First-principles data

HfSe2 [No. 122]; PBE; calculated density: 5.215 g/cm³; mean distance to the closest neighbouring atom: 2.530 Å; unit-cell parameter a: 6.271 Å; cell length c: 10.90 Å; mean distance d_avg of the 4 nearest atoms from the Hf site: 2.530 Å [experimental value: HfSe2 (P-3m1): density 7.46 g/cm³]
BeCd2ZnSe4 [No. 25]; PBEsol; calculated density: 5.417 g/cm³; mean distance to the closest neighbouring atom: 2.393 Å; unit-cell parameter a: 4.010 Å; unit-cell edge length b: 8.024 Å; cell length c: 5.859 Å; mean distance d_avg of the 4 nearest atoms from the Zn site: 2.456 Å
SnCdS2 [P4/mmm]; PBEsol; calculated density: 5.685 g/cm³; mean distance to the closest neighbouring atom: 2.778 Å; unit-cell parameter a: 3.940 Å; cell length c: 5.555 Å; mean distance d_avg of the 6 nearest atoms from the S site: 2.783 Å
Rb2ZnCuCl6 [No. 164]; r²SCAN; calculated density: 3.373 g/cm³; mean distance to the closest neighbouring atom: 2.650 Å; unit-cell parameter a: 6.987 Å; cell length c: 5.968 Å; mean distance d_avg of the 6 nearest atoms from the Cu site: 2.437 Å
MnCoS [No. 129]; PBEsol; calculated density: 6.078 g/cm³; mean distance to the closest neighbouring atom: 2.276 Å
PbSrHf2O6 [No. 225]; PBEsol; calculated density: 8.927 g/cm³; mean distance to the closest neighbouring atom: 2.227 Å; unit-cell parameter a: 8.225 Å; mean distance d_avg of the 6 nearest atoms from the Hf site: 2.056 Å
B1 CrN; PBE (remark: not the ground state); calculated density: 6.053 g/cm³; mean distance to the closest neighbouring atom: 2.084 Å; unit-cell parameter a: 4.168 Å; mean distance d_avg of the 6 nearest atoms from the Cr site: 2.084 Å [experimental value: density 6.12 g/cm³ (fcc), a = 4.14 Å (cubic B1 rocksalt, paramagnetic, 300 K)]
AuAl4 [No. 68]; PBEsol; calculated density: 5.650 g/cm³; mean distance to the closest neighbouring atom: 2.587 Å; unit-cell parameter a: 5.521 Å; unit-cell edge length b: 11.58 Å; cell length c: 5.606 Å; mean distance d_avg of the 8 nearest atoms from the Au site: 2.620 Å
AsSbSe3 [No. 160]; PBE+D3(BJ); calculated density: 5.952 g/cm³; mean distance to the closest neighbouring atom: 2.736 Å; unit-cell parameter a: 3.898 Å; cell length c: 27.58 Å; mean distance d_avg of the 6 nearest atoms from the As site: 2.734 Å
MoAg [No. 166]; PBEsol; calculated density: 10.70 g/cm³; mean distance to the closest neighbouring atom: 2.738 Å; unit-cell parameter a: 2.738 Å; cell length c: 14.62 Å; mean distance d_avg of the 12 nearest atoms from the Ag site: 2.821 Å
NiAgAl3 [No. 156]; PBEsol; calculated density: 5.373 g/cm³; mean distance to the closest neighbouring atom: 2.473 Å; unit-cell parameter a: 4.166 Å; cell length c: 5.089 Å; mean distance d_avg of the 11 nearest atoms from the Ag site: 2.695 Å
CdZn2Se3 [No. 186]; r²SCAN; calculated density: 5.381 g/cm³; mean distance to the closest neighbouring atom: 2.484 Å; unit-cell parameter a: 4.097 Å; cell length c: 20.38 Å